trigonal ZrSn2S6 [P-31c] by r²SCAN+D3(BJ) -> volume 23.2 A^3/atom
tetragonal CrCu2ZnN [P4/mmm] by DFT-PBEsol -> volume 11.2 A^3/atom
cubic Fe3Ge [Pm-3n] by mBEEF -> volume 12.1 A^3/atom; vs measured: Fe3Ge (P63/mmc): volume = 12.21 Å³/atom (diffraction)
monoclinic Pt2NiCo3 [C2/m] by EAM (force field) -> volume 12.1 A^3/atom